Q: What does optB86b-vdW give for orthorhombic LuFeO3 (No. 62)?
A: The spin magnetic moment μS on the iron atom is 3.50 Bohr magnetons.
When LuFeO3 (P63cm) is measured, the ordered moment is 2.84 μB (for Fe, at 6 K, by neutron diffraction, on a bulk sol-gel sample).

Task: estimate the MS2 result for lacunar spinel GaV4S8 (No. 216).
Answer: E_f -1.1 eV per atom

Task: estimate the PBE+D3 result for Ba2YTaO6 (Fm-3m) (remark: of the electrons alone, at long wavelengths).
Answer: index of refraction (n) 2.15 and n_max − n_min 0.000

Task: estimate the vdW-DF2 result for rhombohedral antimony telluride (No. 166).
Answer: average volume per atom 38 A^3/atom
Measurements on it find a volume of 31.24 Å³/atom (diffraction).

Q: What does PBE+D3 give for B2 cesium bromide?
A: The elastic modulus C33 is 29.5 GPa, the elastic modulus C44 is 7.4 GPa and the elastic modulus C66 is 7.4 GPa.
Measurements on CsBr (Pm-3m) find a C44 of 7.49 GPa (cubic, single crystal, 298 K).

Task: estimate the r2SCAN+rVV10 result for thallium arsenic selenide (No. 160).
Answer: average volume per atom 29 A^3/atom
In experiments on it, the volume is 28.50 Å³/atom (diffraction).

Q: What does r2SCAN give for hcp thallium?
A: The orientation-averaged shear modulus G is 5.73 GPa, the isotropic modulus of elasticity E is 16.2 GPa, the isotropic Poisson's ratio is 0.417, the elastic modulus C11 is 37.1 GPa, the elastic modulus C12 is 30.6 GPa and the elastic modulus C13 is 26.8 GPa.
Measurements on it find a shear modulus of 2.8 GPa (hexagonal), a Young's modulus of 8 GPa (hcp), a Poisson's ratio of 0.45 (α-Tl, hcp), a C11 of 40.8 GPa (hexagonal, single crystal, 298 K, adiabatic), a C12 of 35.4 GPa (single crystal, 300 K) and a C13 of 29 GPa (single crystal, 300 K).

Q: What does PBEsol give for alpha-arsenic telluride (No. 12)?
A: The average volume per atom is 28 A^3/atom.
When it is measured, the volume is 28.35 Å³/atom (300 K, diffraction).

Task: estimate the rev-vdW-DF2 result for L21 Co2MnGe.
Answer: E_f -0.2 eV per atom
In experiments on it, the formation enthalpy is -126.4 kJ/mol (powder, 298 K, high-temperature direct synthesis calorimetry).

Task: estimate the DD-RSH-CAM with spin-orbit coupling result for RbPb2Br5 (No. 140) (geometry optimized at the r²SCAN+rVV10 level).
Answer: theoretical bandgap energy 4.0 eV
In the lab, it shows an optical gap of 3.51 eV (tetragonal layered, powder, optical absorption spectroscopy).

Q: What does PBEsol give for Bi2Hg3S2Cl8 (C2/m)?
A: The E_f is -0.8 eV per atom.

Q: What does r2SCAN give for lawsonite (CaAl2Si2O7(OH)2·H2O) (No. 63)?
A: The theoretical Eg^dir is 6.09 eV.